r2SCAN+rVV10 and r2SCAN predicts that SrLaAsS (R3m, #160) has a maximum e_33 over all directions of 0.23 C m⁻², a max. longitudinal piezo coefficient d of 2.2 pC/N, a max. shear d coefficient of 4.3 pC/N, a hydrostatic piezoelectric strain coefficient (magnitude) of 0.0 pC/N, an effective g_33 along the optimum direction of 12.0 mV m/N and a max. coupling kt² of 0.2 %.

r2SCAN+U gives rhombohedral cobalt zirconium hexafluoride (evaluated at temperature T = 300 K) a lattice contribution to the thermal conductivity parallel to a of 2.4 W/(m·K), a phonon thermal conductivity along b of 2.4 W/(m·K) and a c-axis lattice thermal conductivity of 3.2 W/(m·K).

r²SCAN predicts that Sc11Nb3O24 (P1) (remark: signs depend on the cell's orientation) has a piezoelectric strain constant d31 of 1.1 pC/N, a piezoelectric strain constant d32 of -1.1 pC/N, a piezoelectric strain constant d33 of -1.3 pC/N, a piezoelectric strain constant d34 of 6.5 pC/N, a piezoelectric strain constant d35 of 5.9 pC/N and a piezoelectric strain constant d36 of -4.6 pC/N.

r2SCAN+rVV10 and r2SCAN gives AgC2N3 (P3121) a stiffness matrix element C11 of 29.0 GPa, a stiffness matrix element C12 of 13.6 GPa, a stiffness matrix element C13 of 18.8 GPa, a stiffness matrix element C33 of 48.6 GPa, a stiffness matrix element C44 of 3.2 GPa and a stiffness matrix element C14 of -3.7 GPa.

r2SCAN+SOC gives inverse spinel Zn2SnO4 (Imma) a ratio of electrical conductivity to relaxation time at 900 K without doping of 0.00070 ×10¹⁸ per Ω m s.

r²SCAN gives BaZrSi2O7 (P2_1/c, #14) (evaluated at temperature T = 600 K) an a-axis lattice thermal conductivity of a single 100 nm grain of 1.7 W/(m·K), an intragranular κ_lat along the b axis (grain size 100 nm) of 1.4 W/(m·K) and an intragrain lattice thermal conductivity along c for a grain size of 100 nm of 1.6 W/(m·K).

r2SCAN+rVV10 gives HgBeTe2 (I-42d, #122) an average phonon frequency of the Hg atoms of 63 cm⁻¹, an average phonon frequency of the Be atoms of 417 cm⁻¹ and an average phonon frequency of the Te atoms of 115 cm⁻¹.

r²SCAN gives BaZn2O3 (Immm, #71) an average longitudinal optical (LO) phonon energy of 54 meV.

r²SCAN predicts that magnesium ultraphosphate (P2_1/c, #14) has a high-frequency dielectric constant of 2.35, an ionic contribution to the dielectric constant of 2.40, an optical index n of 1.53, a Δn of 0.034, a reflectance R (hν < E_g) of 0.044 and an electronic part of the polarisability (α_el) of 15.4 Å³ per formula unit.

r2SCAN+rVV10 predicts that chalcopyrite CdSnAs2 (I-42d) (at 300 K) has a lattice thermal conductivity of 8.0 W/(m·K), a lattice contribution to thermal conductivity in the isotopically pure limit of 8.2 W/(m·K), a lattice thermal conductivity of a polycrystal with 100 nm grains of 3.1 W/(m·K), a thermal diffusivity due to phonons of 5.7 mm²/s, an isochoric heat capacity Cv of 1.41 MJ/(m³ K) and a mode-heat-capacity-weighted average anharmonic linewidth as a percentage of frequency of 1.3. In the lab, it shows a thermal conductivity of 7.5 W/(m K) (polycrystal, 300 K).

r²SCAN predicts that AgZnScF6 (P-31c) has an average phonon frequency of the Ag atoms of 79 cm⁻¹, an average phonon frequency of the Zn atoms of 182 cm⁻¹, an average phonon frequency of the Sc atoms of 297 cm⁻¹ and an average phonon frequency of the F atoms of 273 cm⁻¹.

r2SCAN+SOC predicts that holes in Ag2HgGeTe2S2 (C2, #5) (remark: The undoped crystal's own electrons and holes change the coefficient by 10 μV/K or more up to 10¹⁹ per cm³ at 600 K and up to 10²⁰ at 900 K, and the second set's often at heavier doping and lower temperature too. Those values, of which some even have their sign reversed, hang on the gap, and on giving electrons and holes the same relaxation time. r2SCAN usually makes a gap too narrow. HSE06 gives these bands a gap of 0.75 eV) has a largest ratio of power factor to scattering time at 300 K with a thermopower of at least 100 μV/K in magnitude of 17 ×10¹⁰ W/(m K² s).